LDA gives cubic BaPRb (space group F-43m) a bulk modulus of 27 GPa.
MACE-MPA-0+D3(BJ) (machine-learned potential) predicts that Sr3Sb2O4Te2 (space group R-3m) has a lowest optical phonon at the zone centre (negative if imaginary) of -58.23 cm⁻¹.
PBEsol predicts that SrIrPd (space group Imma) has a bulk modulus of 129 GPa.
r2SCAN predicts that CsCl-type CoGa (+0.75% biaxial strain in the (111) plane) has a calculated band gap of 0.00 eV.
r2SCAN gives hexagonal Bi2Ge2Te5 (space group P-3m1) (-0.8% biaxial strain in the (0001) plane) a hole mass (harmonic mean over directions) of 0.135 m_e.
Stillinger-Weber (force field) predicts that open-framework silicon (Si24) (space group Cmcm) (+1.12% shear strain between [010] and [100]) has an energy relative to the unstrained cell of 0.325 meV/atom and a shear stress of 0.418 GPa.
In the lab, Be3N2 (Ia-3) shows a band gap of 3.8 eV (film, ellipsometry). rMS-RPBEl predicts that hexagonal beryllium nitride (+1.5% biaxial strain in the (0001) plane) has a calculated smallest direct gap of 4.872 eV.
HSE12s gives Co2Cu3 (space group R-3m) a net magnetic moment of 0.76 μB/atom.